Simulation summary

We ran DFT-PBE on Hf3ZrO8 (P1) (sheared by +4.5% between the [010] and [001] axes) and found that its calculated E_g is 3.90 eV. When Mo2PtCo (P3m1) is calculated with MACE-MPA-0 (machine-learned potential), the formation enthalpy is 0.07 eV atom⁻¹. We ran DFT-PBE on Sn3GeO4 (Cm) and found that its calculated E_g is 1.41 eV. We ran DFT (r2SCAN) on SrCaTi2O6 (I-42m) and found that its average volume per atom is 11.5 Å3/atom. When Rb3CoF5 (P4/mbm) is calculated with PBE+U, the formation enthalpy is -2.69 eV atom⁻¹. We ran DFT (r2SCAN) on LiFeF4 (I41/amd) (remark: not the ground state) and found that its maximum atom-resolved spin moment is 4.263 μB. When Si5CGe4 (R3m) (uniaxial strain ε = +2% along [1-100]) is calculated with GFN1-xTB (tight binding), the calculated E_g is 0.00 eV. We ran SevenNet-l3i5 (machine-learned potential) on AgTa3O8 (Pmmn) and found that its compression modulus is 68 GPa. We ran DFT-PBEsol on Li3Ag2F5 (Immm) and found that its harmonic average of the effective mass of holes over crystal directions is 2.148 m0. When SrCd2Sb2 (P-3m1) is calculated with SevenNet-l3i5 (machine-learned potential), the average volume per atom is 31.6 Å3/atom. As measured, it has a volume of 30.04 Å³/atom (diffraction). When Ba3ZrTi2O9 (P4/mmm) (sheared by +4.5% between the [110] and [001] axes) is calculated with optB88-vdW, the harmonic average of the effective mass of holes over crystal directions is 1.257 m0. When B7N6As (I-4m2) is calculated with DFT-PBEsol, the average volume per atom is 7.1 Å3/atom. When TaWMo2S8 (Imm2) (+3.6% isotropic strain within the (010) plane) is calculated with r²SCAN+D3(BJ), the DOS within ~0.4 eV of E_F is 0.192 states/eV per atom, the E(ε) − E(0) is 40.06 meV atom⁻¹ and the direction-averaged in-plane stress σ_ip (positive for tension) is 9.210 GPa. We ran MACE-MPA-0 (machine-learned potential) on NbC (columbium carbide) (P-6m2) and found that its G_VRH is 81.59 GPa, its isotropic Young's modulus in the Voigt–Reuss–Hill (VRH) scheme is 226.6 GPa, its single-crystal elastic constant C11 is 469.5 GPa, its single-crystal elastic constant C12 is 272.0 GPa, its single-crystal elastic constant C13 is 247.5 GPa and its single-crystal elastic constant C33 is 583.9 GPa. Experiment gives NbC (B1, Fm-3m) a shear modulus of 188 GPa (300 K). Experiment gives NbC (Fm-3m) a Young's modulus of 455 GPa (nanoindentation). We ran DFT-PBEsol on BaEuNi4P4 (C2/m) (+1.2% isotropic strain within the (100) plane) (remark: doubtful) and found that its DOS within ~0.2 eV of E_F is 0.866 states/eV per atom and its spin polarization near the Fermi level is 18.18 %. When Li4TeSeO8 (Amm2) (-1.5% isotropic strain within the (001) plane) is calculated with DFT-PBEsol, the calculated E_g is 2.41 eV. When Si2GeSn (P-4m2) (-3% uniaxial strain along [001]) is calculated with MACE-MPA-0 (machine-learned potential), the lowest optical phonon frequency at Γ (imaginary shown as negative) is 87.36 cm⁻¹. We ran revPBE on SnGeO4 (I4_1/a) and found that its average volume per atom is 11.2 Å3/atom. We ran GFN1-xTB (tight binding) on Sn4Ge3Si3 (Imm2) (uniaxial strain ε = -1.5% along [001]) and found that its average volume per atom is 26.7 Å3/atom. When Ta2Pt2S5Se3 (Pm) is calculated with hybrid DFT (HSE06), the calculated E_g is 0.00 eV. We ran PET-OMat-S+D3(BJ) (machine-learned potential) on Ga4Se3S (R3m) (-1.6% isotropic strain within the (0001) plane) and found that its E(ε) − E(0) is 4.771 meV atom⁻¹ and its direction-averaged in-plane stress σ_ip (positive for tension) is -2.106 GPa. When Ti8CN7 (Cmmm) ((001) plane strained biaxially by +3%, remaining dimensions unchanged) is calculated with DFT (r2SCAN), the ⟨d_NN⟩ is 2.125 Å, the minimum distance from Ti to its nearest neighbors is 2.125 Å and the largest Ti–ligand distance in the first coordination shell is 2.224 Å. We ran DFT-PBEsol on In2GaAlN4 (Pm) (uniaxial strain ε = +1% along [001]) and found that its average volume per atom is 13.2 Å3/atom. When MnZnNi4O8 (F-43m) is calculated with PBE+U, the formation enthalpy is -1.31 eV atom⁻¹.